According to r²SCAN+rVV10, 1T-ZrS2 in P-3m1, No. 164 has a B0 of 38 GPa. Experimentally, it has a bulk modulus of 32.7 GPa (powder, synchrotron XRD without pressure medium). At the r2SCAN level, HfTi2Hg4 in I4/mmm shows a B0 of 102 GPa. At the r2SCAN level, Co7Ge2 in C2/m, No. 12 shows a B0 of 192 GPa. According to r2SCAN, TaSbO4 in Pnna has a B0 of 101 GPa. At the r2SCAN level, Hf2MgCaO6 in R-3, No. 148 shows a B0 of 150 GPa. According to r2SCAN, VGaO2 in R-3m, No. 166 has a B0 of 120 GPa. According to r2SCAN, Co11Fe8Ge4 in P-42m, No. 111 has a B0 of 202 GPa. According to r²SCAN+rVV10, Cs6K2Au5Br3 in P4/mmm has a B0 of 19 GPa. According to r2SCAN, SiC in P63 has a B0 of 222 GPa. Experiment gives SiC (phase not stated) a bulk modulus of 213 GPa (ceramic). According to r²SCAN+rVV10, Ga13As5O32 in P-1, No. 2 has a B0 of 193 GPa. At the r2SCAN level, Ni3SbAs in Amm2 shows a B0 of 140 GPa. At the r2SCAN level, Y4Sc3S8 in I4/mmm shows a B0 of 87 GPa. According to r2SCAN, CoAlSi in F-43m has a B0 of 160 GPa. At the r²SCAN+rVV10 level, GdIn17Ga18As36 in P-4m2 shows a B0 of 65 GPa. At the r²SCAN+rVV10 level, ScSnS2Br in Pnma shows a B0 of 29 GPa. According to r2SCAN, TaTiSc4C5 in Cm, No. 8 has a B0 of 162 GPa. According to r²SCAN+rVV10, GaBa3Te4Cl in I4/mcm, No. 140 has a B0 of 34 GPa. According to r²SCAN+U, Mo3Ir2O12 in P213, No. 198 has a B0 of 75 GPa. At the r²SCAN+rVV10 level, SnMg6Se8 in Fm-3m, No. 225 shows a B0 of 58 GPa. At the r2SCAN level, Ti4Si3As5 in P-42m, No. 111 shows a B0 of 131 GPa. At the r²SCAN+rVV10 level, δ-WO3 shows a B0 of 47 GPa. As measured, WO3 (P21/c) has a bulk modulus of 27 GPa. According to r2SCAN, PdGe64 in R-3m has a B0 of 70 GPa. At the r2SCAN level, Pb2Tl2Te3 in R-3m, No. 166 shows a B0 of 26 GPa. At the r2SCAN level, AlIr6Co in P4/mmm, No. 123 shows a B0 of 311 GPa.